Simulation summary

Formula & Symmetry & Case & Method & Remark & Result & measured \\
\hline
HfSe$_5$ (hafnium selenide) & Cmcm, No. 63 & V$_\text{Se}^{0}$ defect (6-fold site), cell size N$_{atoms}$ = 36 & HSE06+D3(BJ) & - & calculated largest gap near E$_F$ 1.070 eV; calculated energy of the lowest unoccupied state relative to the highest occupied state 1.070 eV & - \\
tetradymite-type Bi$_2$Te$_2$Se & - & Re$_\text{Bi}$ defect, site fraction 1/14 & r2SCAN0 & doubtful: the k-mesh, or the interpolation on it, may be too coarse & calculated largest gap near E$_F$ 0.916 eV; calculated energy of the lowest unoccupied state relative to the highest occupied state 0.916 eV & Bi2Te2Se (R-3m): band gap 0.3 eV (n-type) \\
Sr2FeO3F & I4mm & - & hybrid DFT (HSE06) & - & calculated largest gap near E$_F$ 3.895 eV; calculated energy of the lowest unoccupied state relative to the highest occupied state 3.895 eV; maximum site-projected spin moment 3.977 Bohr magnetons & - \\
Li$_2$HfF$_6$ (lithium hexafluorohafnate) & P$\bar{3}$1m, No. 162 & - & TM & - & calculated largest gap near E$_F$ 7.595 eV; calculated energy of the lowest unoccupied state relative to the highest occupied state 7.595 eV & - \\
Ga3 In5 S3 Se5 & P3m1, No. 156 & - & HISS & - & calculated largest gap near E$_F$ 1.719 eV; calculated energy of the lowest unoccupied state relative to the highest occupied state 1.719 eV & - \\
ZrBr2I2 & P-1 & - & DD-r2SCANH & - & calculated largest gap near E$_F$ 3.829 eV; calculated energy of the lowest unoccupied state relative to the highest occupied state 3.829 eV & - \\
CsZnAs (cesium zinc arsenide) & P6$_3$/mmc, No. 194 & - & revPBE0 & - & calculated largest gap near E$_F$ 1.790 eV; calculated energy of the lowest unoccupied state relative to the highest occupied state 1.790 eV & - \\
CsRbCd$_2$P$_2$ (cesium rubidium cadmium phosphide) & P$\bar{3}$m1, No. 164 & Ge$_\text{P}$ defect, site fraction 1/8 & hybrid DFT (HSE06) & - & calculated largest gap near E$_F$ 0.403 eV; calculated energy of the lowest unoccupied state relative to the highest occupied state 0.000 eV & - \\
geikielite (magnesium titanium trioxide) & - & Hf$_\text{Ti}$ defect, 7.14% Hf substitution & DFT (r2SCAN) & - & calculated largest gap near E$_F$ 4.029 eV; calculated energy of the lowest unoccupied state relative to the highest occupied state 4.029 eV & undoped MgTiO3 (R-3): band gap 3.7 eV (298 K) \\
Bi2 Ge3 O9 & P6$_3$/m, No. 176 & C$_\text{Ge}$ defect, site fraction 1/6 & hybrid DFT (HSE06) & - & calculated largest gap near E$_F$ 4.564 eV; calculated energy of the lowest unoccupied state relative to the highest occupied state 4.564 eV & - \\
Ba2HfS4 & P21/m & Cl substituting for S (site 1 of 3), 1 in 16 & hybrid DFT (HSE06) & - & calculated largest gap near E$_F$ 3.307 eV; calculated energy of the lowest unoccupied state relative to the highest occupied state 0.000 eV & - \\
antiperovskite Sr$_3$NBi & - & Ge$_\text{N}$ defect, site fraction 1/7 & WC & - & calculated largest gap near E$_F$ 0.338 eV; calculated energy of the lowest unoccupied state relative to the highest occupied state 0.000 eV & undoped Sr3NBi (Pm-3m): band gap 0.89 eV (powder, diffuse reflectance) \\